rock-salt NaF (space group Fm-3m) by HSEsol → calculated energy band gap 8.33 eV; vs expt.: band gap 11.5 eV (approximate)
Sr2ScSbO6 (space group I4/m), +1.6% biaxial strain in the (110) plane by r²SCAN+rVV10 → V/N 13.2 Å³/atom
La2NiCuC (space group P4/mmm, no. 123) by DFT-r2SCAN → formation enthalpy -0.23 eV per atom
Rb2PdSSe (space group Imm2) by DFT-HSE06 → calculated minimum direct energy gap 2.644 eV
SrNiSi (space group P4/nmm), -1% biaxial strain in the (001) plane by DFT-r2SCAN → N(E) within ~0.2 eV of EF 0.554 states/eV per atom, strain energy 1.513 meV per atom, ⟨σ∥⟩ (tension positive) -1.050 GPa
MoIr7 (space group Fm-3m, no. 225) by BEEF-vdW → V/N 14.7 Å³/atom
monoclinic silver(I) carbonate, at 5 GPa by DFT-r2SCAN → unit-cell parameter a 3.028 Å, unit-cell parameter b 9.511 Å, lattice parameter c 4.810 Å, theoretical density 6.611 g/cc, mean nearest-neighbor separation 1.599 Å, smallest first-neighbour distance of carbon 1.278 Å; vs expt.: Ag2CO3 (P21/m): a = 4.852, b = 9.549, c = 3.254 Å (295 K, synchrotron X-ray powder diffraction, on the paper's own axes); Ag2CO3 (P21/m) at ambient pressure: density 6.077 g/cm³ (given as specific gravity)
ScAgO2 (space group P6_3/mmc, no. 194), biaxial ε∥ = -0.5%, (0001) plane by PET-OMAD-S (machine-learned potential) → strain energy 0.494 meV per atom, ⟨σ∥⟩ (tension positive) -1.180 GPa
AsP3 (space group P-3m1, no. 164) by r²SCAN+D3(BJ) → formation enthalpy 0.06 eV per atom
LiSrSb (space group P4/nmm, no. 129) by DFT-PBEsol → lowest zone-centre optic mode frequency (negative when imaginary) 73.27 cm-1
Au2AgGa (space group I4/mmm, no. 139), in the unit cell of Pt2AgGa by r²SCAN-L (remark: doubtful) → average Fermi velocity 11.73 10⁵ m/s
Li3AgBr3I (space group Cm, no. 8) by DFT-PBEsol (remark: without LO-TO splitting) → top zone-centre optical mode 340 cm-1
InSnI2Br (space group Cm) by DFT-r2SCAN → hole conductivity effective mass (directional harmonic mean) 0.616 mₑ, max. Γ phonon freq. (computed cell) 162.5 cm-1, mixing enthalpy with respect to C2/m InSnI3 and C2/m InSnBr3 5.192 meV per atom
Al4Si3GeP4 (space group Cm) by AK13 → mean electronic dielectric constant ε∞ 7.920, zero-frequency electronic refractive index (directional average) 2.814
ScCu2AlO4 (space group P-3m1, no. 164) by PET-OMat-S (machine-learned potential) → bulk modulus 145 GPa
In4AlNSb4 (space group R3m, no. 160) by PET-MAD-S 1.6 (machine-learned potential) → formation enthalpy 0.08 eV per atom
AcSBr (space group P4/nmm, no. 129), uniaxially strained by +2.4% along [001] by DFT-r2SCAN → V/N 32.6 Å³/atom
InGaSe3 (space group P6_3/mmc, no. 194) by vdW-DF3-opt2 → V/N 25.0 Å³/atom
MgSn2S2Se (space group I4/mmm, no. 139) by DFT-PBEsol (remark: doubtful: the cell is unstable against strain in DFT) → elastic constant C11 101.9 GPa, elastic constant C12 53.99 GPa, elastic constant C13 23.07 GPa, elastic constant C33 105.1 GPa, elastic constant C44 -26.71 GPa
RuO2 (space group P42/mnm) by DFT-PBEsol → ρ × λ parallel to the c axis 11.06 10⁻¹⁶ Ω m²
SrAg2Al (space group R-3m, no. 166) by DFT-r2SCAN → formation enthalpy -0.26 eV per atom
Cs3KH4O4 (space group P1, no. 1) by DFT-r2SCAN → electron effective mass 0.40 mₑ
In4GaPAs4 (space group Imm2, no. 44) by DFT-r2SCAN → formation enthalpy -0.39 eV per atom
SrMg2SbBi (space group P3m1) by PET-OMAD-S (machine-learned potential) (remark: without LO-TO splitting) → top zone-centre optical mode 227 cm-1
CoNi3 (space group I4/mmm, no. 139) by RPA@PBEsol (remark: doubtful: it includes the strain energy of another functional's geometry) → formation enthalpy 0.00 eV per atom
GeSiC2 (space group P-6m2, no. 187), uniaxially strained by -1% along [11-20] by r²SCAN+rVV10 → strain energy 2.214 meV per atom, uniaxial stress (tension positive) -4.537 GPa
4H-germanium (space group P6_3/mmc, no. 194), uniaxially strained by -2.4% along [11-20] by SG4 → strain energy 5.281 meV per atom, uniaxial stress (tension positive) -3.147 GPa
K4SiCN4 (space group C2/m, no. 12) by r²SCAN+SOC (remark: doubtful: it includes the strain energy of another functional's geometry) → formation enthalpy -0.40 eV per atom
RbZnInBr6 (space group P312, no. 149) by r²SCAN+D3(BJ)-ATM → lowest zone-centre optic mode frequency (negative when imaginary) 45.48 cm-1, mean electronic dielectric constant ε∞ 3.156, zero-frequency electronic refractive index (directional average) 1.776, birefringence Δn (ne − no) -0.167
TlHBr2 (space group I4/mcm) by rVV10 → V/N 27.8 Å³/atom
Sc2InAlN4 (space group C2/m, no. 12) by PET-MAD-S 1.6 (machine-learned potential) → Hill shear modulus 138.0 GPa, Young's modulus E in the Hill approximation 339.2 GPa, Hill-averaged Poisson ratio 0.229, longitudinal sound velocity vl (polycrystalline) 8.454 km/s, S-wave velocity of the polycrystalline material 5.011 km/s, Debye temperature from elastic constants 745.9 K
Y2Pt2Zn (space group Immm) by DFT-r2SCAN → unit-cell parameter a 4.338 Å, unit-cell parameter b 5.686 Å, lattice parameter c 8.318 Å, theoretical density 10.25 g/cc, mean nearest-neighbor separation 2.741 Å